formula & symmetry & case & method & result & measured \\
\hline
ordered Mg$_{0.5}$Zn$_{0.5}$O & R-3m, no. 166 & - & DFT-PBE & G$_H$ 74.73 GPa; isotropic Young's modulus in the Voigt–Reuss–Hill (VRH) scheme 193.5 GPa; relative total energy (Pmc21 phase taken as zero) 47.44 meV/atom & - \\
Hg$_{10}$SSe$_8$Te & Cm, no. 8 & - & Stillinger-Weber (force field) & G$_H$ 18.51 GPa; isotropic Young's modulus in the Voigt–Reuss–Hill (VRH) scheme 49.62 GPa; Poisson's ratio (Voigt–Reuss–Hill average) 0.340; longitudinal sound speed in the polycrystalline material 3.053 km/s; isotropic aggregate V$_S$ 1.503 km/s; Debye temperature from elastic constants 164.8 K & - \\
CuAlCr2S6 & R3 & - & MACE-MPA-0 (machine-learned potential) & G$_H$ 13.73 GPa; isotropic Young's modulus in the Voigt–Reuss–Hill (VRH) scheme 38.32 GPa; elastic tensor component C$_{11}$ 118.6 GPa; elastic tensor component C$_{12}$ 47.29 GPa; elastic tensor component C$_{13}$ 38.99 GPa; elastic tensor component C$_{33}$ 76.37 GPa & - \\
BAl$_3$Sb$_2$As$_2$ & Amm2, no. 38 & - & MACE-MPA-0 (machine-learned potential) & G$_H$ 26.21 GPa; isotropic Young's modulus in the Voigt–Reuss–Hill (VRH) scheme 68.90 GPa; Poisson's ratio (Voigt–Reuss–Hill average) 0.314; H$_V$ (empirical estimate) 3.958 GPa; longitudinal sound speed in the polycrystalline material 4.752 km/s; isotropic aggregate V$_S$ 2.473 km/s & - \\
SnS2 & Fd-3m & - & PET-OMAD-S+D3(BJ) (machine-learned potential) & G$_H$ 30.28 GPa; isotropic Young's modulus in the Voigt–Reuss–Hill (VRH) scheme 74.46 GPa; elastic tensor component C$_{11}$ 73.62 GPa; elastic tensor component C$_{12}$ 32.07 GPa; elastic tensor component C$_{44}$ 38.97 GPa; Poisson's ratio (Voigt–Reuss–Hill average) 0.230 & - \\
SiGe & P3m1 & - & RPBE & G$_H$ 55.20 GPa; isotropic Young's modulus in the Voigt–Reuss–Hill (VRH) scheme 131.7 GPa; elastic tensor component C$_{11}$ 152.4 GPa; elastic tensor component C$_{12}$ 39.09 GPa; elastic tensor component C$_{13}$ 23.76 GPa & - \\
WMoS2Te2 & P-6m2 & - & MACE-MPA-0+D3(BJ) (machine-learned potential) & G$_H$ 30.70 GPa; isotropic Young's modulus in the Voigt–Reuss–Hill (VRH) scheme 74.58 GPa; elastic tensor component C$_{11}$ 145.6 GPa; elastic tensor component C$_{12}$ 26.81 GPa; elastic tensor component C$_{13}$ 7.74 GPa; elastic tensor component C$_{33}$ 59.27 GPa & - \\
ordered Cd$_{0.5}$Zn$_{0.5}$S & P3m1, no. 156 & - & Stillinger-Weber (force field) & G$_H$ 38.30 GPa; isotropic Young's modulus in the Voigt–Reuss–Hill (VRH) scheme 98.95 GPa; elastic tensor component C$_{11}$ 138.4 GPa; elastic tensor component C$_{12}$ 52.38 GPa; elastic tensor component C$_{13}$ 48.91 GPa; elastic tensor component C$_{33}$ 135.2 GPa & - \\
Cd2ZnSe3 & I-4m2 & - & Stillinger-Weber (force field) & G$_H$ 29.92 GPa; isotropic Young's modulus in the Voigt–Reuss–Hill (VRH) scheme 76.47 GPa; elastic tensor component C$_{11}$ 106.3 GPa; elastic tensor component C$_{12}$ 29.70 GPa; elastic tensor component C$_{13}$ 39.41 GPa; elastic tensor component C$_{33}$ 87.49 GPa & - \\
L12 Ni3Ge & Pm-3m & - & PET-OMat-S (machine-learned potential) & G$_H$ 87.68 GPa; isotropic Young's modulus in the Voigt–Reuss–Hill (VRH) scheme 227.9 GPa; elastic tensor component C$_{11}$ 275.1 GPa; elastic tensor component C$_{12}$ 147.1 GPa; elastic tensor component C$_{44}$ 108.3 GPa; Poisson's ratio (Voigt–Reuss–Hill average) 0.300 & C11 263 GPa (L12), C12 143 GPa (single crystal), C44 103 GPa (L12) \\
ordered Ta$_{0.5}$Nb$_{0.5}$O$_2$ & P-42$_1$m, no. 113 & - & PET-OMat-S (machine-learned potential) & G$_H$ 75.34 GPa; isotropic Young's modulus in the Voigt–Reuss–Hill (VRH) scheme 203.6 GPa; elastic tensor component C$_{11}$ 281.8 GPa; elastic tensor component C$_{12}$ 174.8 GPa; elastic tensor component C$_{13}$ 211.1 GPa; elastic tensor component C$_{33}$ 319.8 GPa & - \\
cinnabar CdTe & P3121 & on the lattice of HgTe & DFT-PBEsol & G$_H$ 17.47 GPa; isotropic Young's modulus in the Voigt–Reuss–Hill (VRH) scheme 45.14 GPa; elastic tensor component C$_{44}$ 19.83 GPa; isotropic aggregate V$_S$ 1.619 km/s & unstrained CdTe (F-43m): shear modulus 13.9 GPa (polycrystal); unstrained CdTe (cubic, F-43m): Young's modulus 36.52 GPa; unstrained CdTe (zincblende, F-43m): transverse speed of sound 1.7 km/s (300 K) \\
KNaTa$_2$O$_6$ & P4/mmm, no. 123 & - & DFT-PBE & G$_H$ 114.4 GPa; isotropic Young's modulus in the Voigt–Reuss–Hill (VRH) scheme 286.2 GPa; elastic tensor component C$_{11}$ 426.8 GPa; elastic tensor component C$_{12}$ 75.79 GPa; elastic tensor component C$_{13}$ 72.78 GPa & - \\
cubic GeS & Fm-3m, no. 225 & - & DFT (LDA) & G$_H$ 58.19 GPa; isotropic Young's modulus in the Voigt–Reuss–Hill (VRH) scheme 138.9 GPa; elastic tensor component C$_{11}$ 210.4 GPa; elastic tensor component C$_{12}$ 8.21 GPa; elastic tensor component C$_{44}$ 39.51 GPa; Poisson's ratio (Voigt–Reuss–Hill average) 0.194 & - \\
Ba2TiRuO6 & Fm-3m & - & SevenNet-l3i5 (machine-learned potential) & G$_H$ 84.52 GPa; isotropic Young's modulus in the Voigt–Reuss–Hill (VRH) scheme 215.4 GPa; elastic tensor component C$_{11}$ 267.3 GPa; elastic tensor component C$_{12}$ 104.7 GPa; elastic tensor component C$_{44}$ 86.73 GPa; Poisson's ratio (Voigt–Reuss–Hill average) 0.274 & - \\
Ba2InTaO6 & P4/mmm & - & MACE-MPA-0 (machine-learned potential) & G$_H$ 79.52 GPa; isotropic Young's modulus in the Voigt–Reuss–Hill (VRH) scheme 199.6 GPa; elastic tensor component C$_{11}$ 270.1 GPa; elastic tensor component C$_{12}$ 83.33 GPa; elastic tensor component C$_{13}$ 76.81 GPa; elastic tensor component C$_{33}$ 214.9 GPa & - \\
TaVN$_2$ & Imm2, no. 44 & - & MACE-MPA-0 (machine-learned potential) & G$_H$ 122.8 GPa; isotropic Young's modulus in the Voigt–Reuss–Hill (VRH) scheme 326.1 GPa; Poisson's ratio (Voigt–Reuss–Hill average) 0.328; longitudinal sound speed in the polycrystalline material 6.652 km/s; isotropic aggregate V$_S$ 3.368 km/s; Debye temperature from elastic constants 522.3 K & - \\
PbSnI$_6$ & R3, no. 146 & - & PBE+D3 & G$_H$ 5.16 GPa; isotropic Young's modulus in the Voigt–Reuss–Hill (VRH) scheme 13.43 GPa; elastic tensor component C$_{11}$ 19.23 GPa; elastic tensor component C$_{12}$ 7.55 GPa; elastic tensor component C$_{13}$ 7.40 GPa & - \\
Zr$_2$Ti$_2$Si$_3$Ge & Pm, no. 6 & - & PET-OMat-S (machine-learned potential) & G$_H$ 78.81 GPa; isotropic Young's modulus in the Voigt–Reuss–Hill (VRH) scheme 198.0 GPa & - \\
CuPt-ordered In$_{0.5}$Ga$_{0.5}$As & R3m, no. 160 & - & DFT (LDA) & G$_H$ 33.51 GPa; isotropic Young's modulus in the Voigt–Reuss–Hill (VRH) scheme 85.66 GPa; elastic tensor component C$_{11}$ 112.8 GPa; elastic tensor component C$_{12}$ 41.62 GPa; elastic tensor component C$_{13}$ 35.82 GPa; elastic tensor component C$_{33}$ 127.6 GPa & - \\
hexagonal MoP & - & - & PET-OMat-S (machine-learned potential) & G$_H$ 141.5 GPa; isotropic Young's modulus in the Voigt–Reuss–Hill (VRH) scheme 346.4 GPa; elastic tensor component C$_{11}$ 326.6 GPa; elastic tensor component C$_{12}$ 97.09 GPa; elastic tensor component C$_{13}$ 145.3 GPa; elastic tensor component C$_{33}$ 516.9 GPa & - \\
Cs4WSeO6 & P3 & - & PET-MAD-S 1.6 (machine-learned potential) & G$_H$ 7.21 GPa; isotropic Young's modulus in the Voigt–Reuss–Hill (VRH) scheme 19.59 GPa; elastic tensor component C$_{11}$ 39.45 GPa; elastic tensor component C$_{12}$ 19.68 GPa; elastic tensor component C$_{13}$ 15.99 GPa; elastic tensor component C$_{33}$ 29.72 GPa & - \\
rock-salt LaP & Fm-3m, no. 225 & - & MACE-MPA-0 (machine-learned potential) & G$_H$ 47.24 GPa; isotropic Young's modulus in the Voigt–Reuss–Hill (VRH) scheme 115.3 GPa; elastic tensor component C$_{11}$ 149.8 GPa; elastic tensor component C$_{12}$ 27.92 GPa; elastic tensor component C$_{44}$ 39.80 GPa & - \\
GaIn$_2$Sb$_3$ & Cc, no. 9 & - & SevenNet-l3i5+D3(BJ) (machine-learned potential) & G$_H$ 13.73 GPa; isotropic Young's modulus in the Voigt–Reuss–Hill (VRH) scheme 37.12 GPa; Poisson's ratio (Voigt–Reuss–Hill average) 0.351; H$_V$ (empirical estimate) 2.074 GPa; longitudinal sound speed in the polycrystalline material 3.262 km/s; isotropic aggregate V$_S$ 1.561 km/s & - \\
InGaSe2 & R3m & - & SevenNet-l3i5+D3(BJ) (machine-learned potential) & G$_H$ 12.36 GPa; isotropic Young's modulus in the Voigt–Reuss–Hill (VRH) scheme 32.45 GPa; elastic tensor component C$_{11}$ 67.83 GPa; elastic tensor component C$_{12}$ 33.74 GPa; elastic tensor component C$_{13}$ 10.31 GPa; elastic tensor component C$_{33}$ 37.02 GPa & - \\
ordered GaSb$_{0.25}$As$_{0.75}$ & P-43m, no. 215 & on the lattice of In4SbAs3 & PET-MAD-S 1.6 (machine-learned potential) & G$_H$ 28.00 GPa; isotropic Young's modulus in the Voigt–Reuss–Hill (VRH) scheme 60.60 GPa; elastic tensor component C$_{11}$ 55.84 GPa; elastic tensor component C$_{12}$ 8.33 GPa; elastic tensor component C$_{44}$ 31.25 GPa; Poisson's ratio (Voigt–Reuss–Hill average) 0.082 & - \\
Sr2HfPbO6 & Fm-3m & - & MACE-MPA-0 (machine-learned potential) & G$_H$ 74.55 GPa; isotropic Young's modulus in the Voigt–Reuss–Hill (VRH) scheme 190.6 GPa; elastic tensor component C$_{11}$ 271.3 GPa; elastic tensor component C$_{12}$ 79.67 GPa; elastic tensor component C$_{44}$ 62.98 GPa; Poisson's ratio (Voigt–Reuss–Hill average) 0.279 & - \\
YScAlN$_3$ & P3m1, no. 156 & - & PET-OMAD-S (machine-learned potential) & G$_H$ 116.7 GPa; isotropic Young's modulus in the Voigt–Reuss–Hill (VRH) scheme 292.1 GPa; elastic tensor component C$_{11}$ 360.8 GPa; elastic tensor component C$_{12}$ 129.6 GPa; elastic tensor component C$_{13}$ 92.31 GPa; elastic tensor component C$_{33}$ 416.2 GPa & - \\
Pt$_2$Co$_2$SiGe$_3$ & Pm, no. 6 & - & PET-OMat-S (machine-learned potential) & G$_H$ 69.17 GPa; isotropic Young's modulus in the Voigt–Reuss–Hill (VRH) scheme 180.6 GPa; Poisson's ratio (Voigt–Reuss–Hill average) 0.305; longitudinal sound speed in the polycrystalline material 4.812 km/s; isotropic aggregate V$_S$ 2.547 km/s; Debye temperature from elastic constants 346.2 K & - \\
KAgGeS$_3$ & P2$_1$, no. 4 & - & PET-MAD-S 1.6 (machine-learned potential) & G$_H$ 7.20 GPa; isotropic Young's modulus in the Voigt–Reuss–Hill (VRH) scheme 19.58 GPa; Poisson's ratio (Voigt–Reuss–Hill average) 0.359; longitudinal sound speed in the polycrystalline material 3.091 km/s; isotropic aggregate V$_S$ 1.449 km/s; Debye temperature from elastic constants 165.1 K & - \\
Ga2Al2NP3 & Pm & - & PET-OMAD-S (machine-learned potential) & G$_H$ 48.61 GPa; isotropic Young's modulus in the Voigt–Reuss–Hill (VRH) scheme 124.0 GPa; Poisson's ratio (Voigt–Reuss–Hill average) 0.275; H$_V$ (empirical estimate) 7.340 GPa; longitudinal sound speed in the polycrystalline material 6.685 km/s; isotropic aggregate V$_S$ 3.723 km/s & - \\
Y2ZnP2Br2 & R3m & - & PET-OMat-S (machine-learned potential) & G$_H$ 11.31 GPa; isotropic Young's modulus in the Voigt–Reuss–Hill (VRH) scheme 30.59 GPa; elastic tensor component C$_{11}$ 61.22 GPa; elastic tensor component C$_{12}$ 41.87 GPa; elastic tensor component C$_{13}$ 18.76 GPa; elastic tensor component C$_{33}$ 43.48 GPa & - \\